DFT results

## WMoS<sub>4</sub> (space group P-6m2)
HSE06+D3 results
calculated VBM–CBM gap: 1.71 eV
lab value: WMoS4 (alloy, P63/mmc): band gap = 1.4 eV (photoluminescence at ambient conditions)